HgMgTe2 in P-4m2, holes
functional: r2SCAN + SOC
remark: The undoped crystal's own electrons and holes change the coefficient by 10 μV/K or more up to 10¹⁸ per cm³ at 900 K, and the second set's often at heavier doping and lower temperature too. Those values hang on the gap, and on giving electrons and holes the same relaxation time. r2SCAN usually makes a gap too narrow. HSE06 gives these bands a gap of 1.13 eV
Seebeck coefficient at 900 K (doping 1e+18 per cm³): 527 μV/K
Seebeck coefficient at 900 K (doping 1e+19 per cm³): 450 μV/K
Seebeck coefficient at 900 K (doping 1e+20 per cm³): 260 μV/K
Seebeck coefficient at 900 K (doping 1e+21 per cm³): 109 μV/K

PtCoNd2O6 in P2_1/c
functional: r2SCAN+U
rms displacement at 298 K (Pt, a): 0.057 Å
rms displacement at 298 K (Pt, b): 0.055 Å
rms displacement at 298 K (Pt, c): 0.056 Å
rms displacement at 298 K (O, a): 0.082 Å
rms displacement at 298 K (O, b): 0.081 Å
rms displacement at 298 K (O, c): 0.083 Å

IrCuSrO5 in C2/c
functional: r2SCAN
remark: has imaginary modes
most imaginary phonon frequency: -50 cm-1

Y2GeO5 in Pnma
functional: r2SCAN
static permittivity: 12.8

SrBaGeO4 in P2_12_12_1
functional: HSE06
electronic permittivity: 3.27
refractive index: 1.81
birefringence: 0.034
reflectance below the gap: 0.083
electronic polarisability: 11.3 Å³ per formula unit

Ag2BaO4 in I4_1/a, temp. 600 K
functional: r2SCAN
median free path (heat carriers): 33 nm
median speed (heat carriers): 2.3 km/s
median lifetime (heat carriers): 12 ps

La15GdO24 in C2
functional: r2SCAN and HSE06
strongest infrared line: 285 cm-1
strongest infrared line's intensity: 5123 km/mol
total infrared intensity: 36536 km/mol
highest polar longitudinal frequency: 555 cm-1

MnBa2Te3 in Pnma
functional: r2SCAN+rVV10
remark: without LO-TO splitting
top optical phonon: 200 cm⁻¹

BaCaAs2 in P-6m2
functional: r2SCAN and r2SCAN+rVV10
electronic permittivity: 7.38
ionic permittivity: 5.08
refractive index: 2.72
birefringence: 0.588
reflectance below the gap: 0.213
electronic polarisability: 20.2 Å³ per formula unit

MnMgSe2 in P-4m2
functional: r2SCAN+rVV10
percent change of axes for 1 percent of volume (a): 0.34
percent change of axes for 1 percent of volume (c): 0.32

In5AgTe4Se4 in P-42m
functional: r2SCAN+rVV10 and r2SCAN
electron Frohlich coupling: 0.302
electron polaron binding: 5.8 meV
electron polaron mass: 0.11 m_e
hole Frohlich coupling: 1.06
hole polaron binding: 21 meV
mean longitudinal polar phonon: 19 meV

TmLiSiO4 in Pnma
functional: r2SCAN
highest phonon frequency: 1078 cm-1
highest longitudinal phonon frequency at gamma: 1078 cm-1
mean phonon frequency: 421 cm-1
Debye temperature of the mean phonon frequency: 807 K
widest phonon gap: 168 cm-1
zero point energy: 78.2 meV/atom

Ni4Y3B4C3 in I4/mmm
functional: r2SCAN
percent change of axes for 1 percent of volume (a): 0.33
percent change of axes for 1 percent of volume (c): 0.35

La2Si3O9 in P6_3/m, temp. 600 K
functional: r2SCAN
frequency below which heat is carried in 100 nm grains (50%): 72 cm-1
frequency below which heat is carried in 100 nm grains (90%): 459 cm-1

AuSrBaP in F-43m
functional: r2SCAN+rVV10 and r2SCAN
electron Frohlich coupling: 0.354
electron polaron binding: 9.6 meV
electron polaron mass: 0.18 m_e
mean longitudinal polar phonon: 27 meV

Pd2YSi2 in I4/mmm
functional: r2SCAN
mean linear thermal expansion (1000 K): 11.4 ppm/K

olivine Mg2SiO4, holes
functional: HSE06 + SOC
Seebeck coefficient at 600 K (doping 1e+18 per cm³): 700 μV/K
Seebeck coefficient at 600 K (doping 1e+19 per cm³): 502 μV/K
Seebeck coefficient at 600 K (doping 1e+20 per cm³): 306 μV/K
Seebeck coefficient at 600 K (doping 1e+21 per cm³): 126 μV/K

Nb4BaO6 in P4/mmm, temp. 300 K
functional: r2SCAN
cubic forces at classical thermal displacements percent of harmonic: 14
four phonon percent of heat carrying phonons scattering: 8
tunnelling percent of conductivity: 2

BeS in P63mc, at 600 K
functional: r2SCAN
frequency below which heat is carried in 100 nm grains (50%): 195 cm-1
frequency below which heat is carried in 100 nm grains (90%): 285 cm-1

V3AgO8 in P2_1/m, electrons
functional: r2SCAN + SOC
remark: The undoped crystal's own electrons and holes change the coefficient by 10 μV/K or more up to 10¹⁸ per cm³ at 600 K and up to 10¹⁹ at 900 K, and the second set's often at heavier doping and lower temperature too. Those values hang on the gap, and on giving electrons and holes the same relaxation time. r2SCAN usually makes a gap too narrow. HSE06 gives these bands a gap of 2.04 eV
Seebeck coefficient at 900 K (doping 1e+18 per cm³): -439 μV/K
Seebeck coefficient at 900 K (doping 1e+19 per cm³): -495 μV/K
Seebeck coefficient at 900 K (doping 1e+20 per cm³): -368 μV/K
Seebeck coefficient at 900 K (doping 1e+21 per cm³): -167 μV/K

BaIrO3 in C2/c
functional: r2SCAN
volume: 13.7 Å³ per atom
experiment: BaIrO3 (Pm-3m): volume 13.79 Å³/atom (diffraction)

Mo2TiBa3O9 in C2
functional: r2SCAN+U and PBEsol+U
remark: signs depend on the cell's orientation
piezoelectric stress coefficient (e34): -0.55 C/m²
piezoelectric stress coefficient (e36): 0.42 C/m²

Ga2MgS4 in I-4
functional: HSE06
electronic permittivity: 4.69
refractive index: 2.17
birefringence: 0.047
reflectance below the gap: 0.136
electronic polarisability: 20.5 Å³ per formula unit

Fe2P-type Pd2Ge
functional: r2SCAN + SOC
remark: The undoped crystal's own electrons and holes change the coefficient by 10 μV/K or more up to 10²¹ per cm³ at 300 K, up to 10²¹ at 600 K and up to 10²¹ at 900 K, and the second set's often at heavier doping and lower temperature too. Those values hang on the overlap, and on giving electrons and holes the same relaxation time. HSE06 gives these bands no gap
undoped conductivity over relaxation time (300 K): 470 ×10¹⁸ per Ω m s
undoped conductivity over relaxation time (600 K): 470 ×10¹⁸ per Ω m s
undoped conductivity over relaxation time (900 K): 470 ×10¹⁸ per Ω m s